At the optB86b-vdW level, SrZrTi2O7 (C2) (on the lattice of CaZrTi2O7) (remark: doubtful) shows a mean electron mass of 2.31 electron masses.
According to GGA-PBEsol, trigonal CuSnF6 (P-31c) has a volume of 12.9 Å³ per atom. When CuSnF6 (R-3) is measured, the volume is 13.12 Å³/atom (diffraction).
At the PET-OMat-S (machine-learned potential) level, trigonal Ba6NiMn (P-31c) (remark: not the ground state) shows an energy of formation of 0.24 eV per atom.
At the AM05 level, cubic Ag3BiO4 (P-43m) (remark: without LO-TO splitting) shows a top optical phonon of 428 cm⁻¹.
According to DFT-LDA, AlNb2Mo (Immm) has a density of states within about 0.2 eV of the Fermi level of 0.835 states/eV per atom and a mean Fermi velocity of 3.120 10⁵ m/s.
At the HSE12s level, cubic Mg2Sc6O (Fm-3m) (under biaxial strain of -1.5% in the (110) plane) shows a density of states within about 0.2 eV of the Fermi level of 0.743 states/eV per atom, an energy relative to the unstrained cell of 4.646 meV/atom and a mean in-plane stress, positive in tension of -2.447 GPa.
At the HISS level, δ-TaN (Fm-3m) shows a volume of 10.4 Å³ per atom. Experimentally, TaN (P6/mmm) has a volume of 11.28 Å³/atom (diffraction).
At the PET-OMat-S (machine-learned potential) level, orthorhombic InGa3AsP3 (Amm2) shows a shear modulus (Hill average) of 38.68 GPa, a Young's modulus (Hill average) of 96.93 GPa, a Poisson's ratio (Hill average) of 0.253, a Vickers hardness (empirical estimate) of 5.841 GPa, a longitudinal speed of sound in a polycrystal of 5.131 km/s and a transverse speed of sound in a polycrystal of 2.951 km/s.
At the rSCAN level, monoclinic Ga4Al2AsSb5 (C2) (under biaxial strain of -0.5% in the (001) plane) shows a calculated smallest direct gap of 0.852 eV.
At the GGA-PBEsol level, LaGdNi4Ga2 (P-6m2) (at 8 GPa) shows a change in volume of -7.414 %.
According to OFR2, tetragonal TaCo5Al4 (P4/mmm) (at a pressure of 12 GPa) has a density of states within about 0.2 eV of the Fermi level of 0.345 states/eV per atom.
At the HSE06 hybrid DFT level, orthorhombic Mg2HgSSe2 (Cmc2_1) shows a density of 4.663 g/cm³, a mean distance to the nearest neighbour of 2.509 Å, a lattice constant a of 12.57 Å, a lattice constant b of 7.270 Å, a lattice constant c of 6.844 Å and a mean distance from the Mg site to its 4 nearest neighbours of 2.541 Å.
At the TASK level, orthorhombic Al4B3Sb7 (Imm2) (remark: doubtful) shows a mean electron mass of 0.20 electron masses.
According to HSE06+D3, HP1-SiS2 (P2_1/c) (ε_[001] = -1.2%, uniaxial) has a volume of 23.8 Å³ per atom. In experiments on unstrained SiS2 (I-42d), the volume is 21.34 Å³/atom (diffraction).
At the r2SCAN meta-GGA level, trigonal In2AlN2As (P3m1) (under biaxial strain of -1% in the (0001) plane) (remark: doubtful) shows an energy relative to the unstrained cell of 2.127 meV/atom.
At the GGA-PBEsol level, β-Mn2V2O7 (under biaxial strain of -1.6% in the (001) plane) (remark: doubtful: it relaxed to a cell whose proportions differ from the given one's by over 8%; without LO-TO splitting) shows a top optical phonon of 750 cm⁻¹.
At the r2SCAN+SOC level, rhombohedral ErOF shows a net moment of 0.98 μB per atom.
At the PBE0 level, wurtzite MgS (P6_3mc) shows a calculated band gap of 5.22 eV.
According to r2SCAN+D3(BJ), orthorhombic Nb2TiN3 (Immm) has a density of states within about 0.2 eV of the Fermi level of 0.411 states/eV per atom.
According to MACE-MPA-0 (machine-learned potential), orthorhombic BaSrSnO4 (Cmcm) has an energy of formation of -2.49 eV per atom.
At the GGA-PBEsol level, monoclinic Y2Zr2Se3S3 (Pm) shows an energy of formation of -1.69 eV per atom.
According to r2SCAN meta-GGA, tetragonal Nb8Ru3Zn (P4/mmm) has a density of states within about 0.4 eV of the Fermi level of 0.798 states/eV per atom, a shear modulus (Hill average) of 51.59 GPa, a Young's modulus (Hill average) of 142.9 GPa, an elastic constant C11 of 269.9 GPa, an elastic constant C12 of 227.3 GPa and an elastic constant C13 of 145.6 GPa.
At the SOGGA11 level, cubic Ba2UMnO6 (Fm-3m) shows a calculated band gap of 0.56 eV.
According to rev-vdW-DF2, trigonal ZrW3S5Te3 (P3m1) has a density of states within about 0.4 eV of the Fermi level of 0.295 states/eV per atom.